First-principles data

| crystal | symmetry | system | functional | result | lab value |
|---|---|---|---|---|---|
| MgSn(OH)6 | R3 | - | r2SCAN+rVV10 | calculated band gap 4.60 eV | MgSn(OH)6 (cubic perovskite-type hydroxide, Pn-3): band gap = 4.09 eV (powder, 300 K, UV-Vis diffuse reflectance) |
| WGe2 | I4/mmm | compare: elements | RPBE | volume in RPBE 15.69 Å³ per atom; formation energy in RPBE 0.117 eV per atom | - |
| ReMn2 | P63/mmc | - | DFT (PBE) | formation energy -0.12 eV per atom | - |
| KAuTe₂ | P4/mbm | - | r2SCAN+rVV10 | density 6.24 g/cm³; energy above competing phases -15 meV/atom; cohesive energy 3.02 eV/atom | - |
| TlLaO2 | P63/mmc | - | hybrid DFT (HSE06) | net magnetic moment 0.00 μB per atom | - |
| Tl₄SnS₄ | P-42₁c | - | r2SCAN+rVV10 | formation energy -0.46 eV per atom | - |
| stibnite Sb2S3 | Pnma | - | r2SCAN+rVV10 | net magnetic moment 0.00 μB per atom | - |
| NaZnF3 | Pnma | - | DFT (r2SCAN) | volume 11.6 Å³ per atom | volume = 11.72 Å³/atom (293 K, diffraction) |
| Cd₃In | Pm-3m | - | DFT (r2SCAN) | volume 22.7 Å³ per atom | - |
| KLaTc₂O₆ | Fm-3m | - | DFT (r2SCAN) | formation energy -2.28 eV per atom | - |
| NaTiSe₂ | R-3m | - | DFT (r2SCAN) | density 4.48 g/cm³; energy above competing phases -35 meV/atom; cohesive energy 4.10 eV/atom; states at Fermi level 0.29 per eV per atom | - |
| CdSeO₄·H₂O | P2₁/c | - | an optimally tuned hybrid (PBE-based, with a spin-orbit correction) | calculated excess of the least direct gap over the band gap, by the optimally tuned hybrid 0.00 eV | - |
| ordered RhGe₀.₅Si₀.₅ | P2₁/m | - | DFT (r2SCAN) | shear modulus 81 GPa; Young's modulus 213 GPa | - |
| cubic Hf₃N₄ | I-43d | - | hybrid DFT (HSE06) | calculated band gap 1.95 eV | band gap = 2.05 eV (soft X-ray absorption and emission spectroscopy) |
| Ta₂Ru₅SnB₂ | P4/mbm | - | DFT (PBE) | calculated band gap 0.00 eV | - |
| ThNi₂Pt₃ | P6/mmm | - | DFT (r2SCAN) | largest atomic moment 0.36 μB; magnetisation 0.11 T; size of the spin polarisation at Fermi level 21 %; lead of parallel spins over the best other order 5 meV per magnetic atom | - |